DFT results

DFT-PBEsol run on PtSi [Pm-3m], at 1.5 GPa finished: cell parameter a = 3.041 Å, mass per unit volume = 13.18 g/cm³, avg. NN distance rNN = 2.634 Å, mean Pt-site bond distance (CN = 8) = 2.634 Å [observed: PtSi (MnP type, Pnma) at ambient pressure: density = 12.394 g/cm³ (X-ray density)]
DFT (LDA) run on BaFCl [F-43m] finished: volume = 26 Å3/atom [observed: BaFCl (P4/nmm): volume = 23.25 Å³/atom (diffraction)]
DFT-PBEsol run on In4Al2P3Sb3 [P3m1] finished: cell parameter a = 4.299 Å, c = 21.09 Å, mass per unit volume = 4.780 g/cm³, avg. NN distance rNN = 2.565 Å, shortest P–X distance (X in the first shell) = 2.361 Å, maximum first-shell bond length around phosphorus = 2.602 Å
DFT-PBEsol run on Sc2InGaS6 [Cm] (remark: doubtful) finished: conduction-band effective mass = 0.86 mₑ
PBE0 run on zinc-blende SiGe, +1% (001) biaxial strain finished: theoretical minimum direct energy gap = 3.180 eV
PBE+rVV10L run on In2PAs [P-4m2] (remark: doubtful) finished: elastic stiffness coefficient c44 = 32.77 GPa, VRH Poisson's ratio = 0.315, Vickers hardness HV from an empirical formula = 3.566 GPa, longitudinal sound speed in the polycrystalline material = 4.163 km/s, vt (polycrystal) = 2.163 km/s, Debye temperature from elastic constants = 238.5 K
DFT-PBE run on SnSrNb2O6 [P4/mmm] finished: average DOS within approximately ±0.2 eV of the Fermi level = 0.351 states/eV per atom
GFN1-xTB (tight binding) run on WMoS4 [P-6m2], at 6 GPa finished: theoretical energy band gap = 1.3 eV [observed: WMoS4 (alloy, P63/mmc) at ambient pressure: band gap = 1.4 eV (photoluminescence at ambient conditions)]
GFN1-xTB (tight binding) run on SiSn [Fm-3m] finished: E − E(Cm) = 244.6 meV atom⁻¹
DFT-PBE run on Co3NiSi8 [R-3m], +1% strain along the [11-20] axis, no transverse cell relaxation finished: avg. NN distance rNN = 2.307 Å, shortest Ni–X distance (X in the first shell) = 2.341 Å, maximum first-shell bond length around nickel = 2.389 Å
DFT-PBE run on Mo2SeS3, 2D sheet, +2.4% uniaxial strain along the shortest lattice vector finished: directionally averaged hole effective mass (harmonic mean) = 2.742 mₑ, strain energy per atom = 5.613 meV atom⁻¹, uniaxial membrane stress (negative in compression) = 2.561 N/m
DFT-PBE run on Y2STe2 [P-6m2] (remark: without LO-TO splitting) finished: maximum zone-center phonon frequency (no LO-TO splitting) = 320 cm^-1
DFT (LDA) run on molybdenum ditelluride (MoTe2), 2D sheet finished: cell parameter a = 3.455 Å, avg. NN distance rNN = 2.681 Å, thickness between the outermost atoms = 3.583 Å
revPBE run on molybdenum disulfide (MoS2), 2D sheet, cell parameters taken from MoSe2 finished: theoretical energy band gap = 0.6 eV
rev-vdW-DF2 run on SnReTe4 [P-6m2] finished: ΔHf = 0.1 eV atom⁻¹
DFT (LDA) run on Pt3TeSSe4 [Cm] finished: volume = 20 Å3/atom
DFT-PBEsol run on Mn2CoNi [Pmmm] finished: magnetization M = 0.0 μ_B/atom
DFT-r2SCAN run on ScInBi2O6 [R3], +6.75% shear strain between [0001] and [11-20] finished: avg. NN distance rNN = 2.114 Å, shortest O–X distance (X in the first shell) = 2.051 Å, maximum first-shell bond length around oxygen = 2.668 Å
HSE06@PBE run on InTaCl8 [P2], +1.5% (010) biaxial strain finished: theoretical energy band gap = 4.1 eV
DFT-PBE run on bismuth monotelluride (BiTe) [Fm-3m], +1.5% (110) biaxial strain finished: volume = 35 Å3/atom [observed: unstrained BiTe (Fm-3m): volume = 33.85 Å³/atom (diffraction)]
DFT (LDA) run on 8H-zinc sulfide [P63mc] finished: directionally averaged hole effective mass (harmonic mean) = 0.363 mₑ [observed: ZnS (phase not stated): hole mass = 0.58 m_e]
ADP (force field) run on Ta [Im-3m], at 20 GPa finished: volume = 17 Å3/atom [observed: Ta (Im-3m) at ambient pressure: volume = 18.01 Å³/atom (diffraction)]
DFT-PBE run on LiLaHfTiO6 [F-43m], at 5 GPa finished: cell parameter a = 7.911 Å, mass per unit volume = 6.282 g/cm³, avg. NN distance rNN = 2.112 Å, shortest Ti–X distance (X in the first shell) = 1.928 Å, maximum first-shell bond length around titanium = 1.928 Å, volumetric change = -2.644 %
HSE06@PBE run on BiSbSTe2, 2D sheet, biaxial in-plane strain ε = +1.5% (remark: doubtful) finished: VBM depth below vacuum = 5.5 eV